formula, symmetry, case, functional, remark, result, experiment
RhCaF6, R-3, -, DFT-r2SCAN, -, largest atomic spin magnetic moment 0.743 μ_B, -
SnInAg, C2/m, -, DFT-PBEsol, -, electronic density of states near the Fermi level (within about 0.2 eV) 0.448 states/eV per atom, -
carbon dioxide, Pnma, -, HSE06+D3, -, conduction-band effective mass 0.73 m_e, -
BiFeO4, I4_1/a, pressurized to 6 GPa, DFT-r2SCAN, -, (V − V0)/V0 -4.632 %, -
RhNiCu3Al5, P4mm, -1% biaxial strain in the (100) plane, DFT-r2SCAN, -, c-axis lattice parameter 14.29 Å; density ρ 6.385 g cm⁻³; avg. NN distance rNN 2.534 Å; distance from aluminum to the closest atom in its first coordination shell 2.479 Å; longest Al–X distance (X = first-shell neighbor) 3.013 Å; perpendicular strain ε⊥ along the (100) normal 1.379 %, -
D019 InNi3, -, -, DFT-r2SCAN, -, compression modulus 168 GPa, -
silver(I) tricyanomethanide, Ima2, +0.8% equibiaxial strain in (010), PBEsol+D3(BJ), -, calculated band-gap energy 3.38 eV, -
PtV2Nb2, Pm, "Pm-type order, 55% pairs of dissimilar atoms", AM05, doubtful: it includes the strain energy of another functional's geometry, total-energy difference E − E(ordered P2/m) 7.527 meV/atom, -
Bi8Al3Ga5, Amm2, -, DFT-r2SCAN, -, ΔEf -0.01 eV per atom, -
HgSiS, P3m1, -, RPA@r2SCAN, -, ΔEf -0.11 eV per atom, -
YSc2InC, P4/mmm, -, LAK, -, electronic density of states near the Fermi level (within about 0.2 eV) 0.127 states/eV per atom, -
GaB3NP3, Pm, -, optB88-vdW, -, electronic density of states near the Fermi level (within about 0.2 eV) 0.068 states/eV per atom, -
SrBaCs2Te2F2, P4mm, pressurized to 3 GPa, DFT-HSE06, -, calculated minimum direct energy gap 1.861 eV, -
C12H12Br4CuN2, P-1, -, r2SCAN+D3(BJ), -, lattice parameter a 6.754 Å; lattice parameter b 7.490 Å; c-axis lattice parameter 8.418 Å; density ρ 2.516 g cm⁻³; avg. NN distance rNN 1.314 Å; distance from copper to the closest atom in its first coordination shell 2.417 Å, "a = 6.244, b = 7.459, c = 9.59 Å (single crystal, 120 K, single-crystal X-ray diffraction, on the paper's own axes)"
YSiGe, P-6m2, P-6m2 order with 100% unlike pairs, DFT-HSE06, doubtful: it includes the strain energy of another functional's geometry, ΔEf -0.48 eV per atom, -
NiPdFe3Mn3, Cmcm, pressurized to 4.5 GPa, DFT-r2SCAN, -, net magnetization 2.55 μB/atom, -
dicesium uranium hexachloride, P-3m1, -, DFT-r2SCAN, -, largest atomic spin magnetic moment 2.046 μ_B, -
RhCoMo4, F-43m, -, DFT (LDA), -, net magnetization 0.13 μB/atom, -
Y2MgSiN4, I-42m, -, DFT-r2SCAN, -, conduction-band effective mass 0.31 m_e, -
Al5CuRh4, P4/mmm, +2.4% equibiaxial strain in (001), HSEsol, -, calculated band-gap energy 0.00 eV, -
GaPt6Ge, I-42m, -0.8% equibiaxial strain in (001), DFT-HSE06, -, volume 14.9 Å^3/atom, -
Al4Ni3Rh, P4/mmm, -, PET-OMat-S (machine-learned potential), -, elastic stiffness coefficient c44 115.0 GPa; Poisson's ratio from the Hill-averaged bulk and shear moduli 0.333; polycrystalline longitudinal sound velocity 6.189 km s⁻¹; S-wave velocity of the polycrystalline material 3.098 km s⁻¹; ΘD (elastic) 446.2 K, -
Ni2Ca2O5, P4/mmm, "+3.6% biaxial strain parallel to (110), zero out-of-plane strain", DFT-PBEsol, -, calculated band-gap energy 0.00 eV, -
AuAg3Co3Rh, P-4m2, keeping the RhCo3Ag3Cu lattice, BEEF-vdW, -, electronic density of states near the Fermi level (within about 0.2 eV) 1.131 states/eV per atom; DOS spin polarization near EF -72.10 %; largest atomic spin magnetic moment 1.792 μ_B, -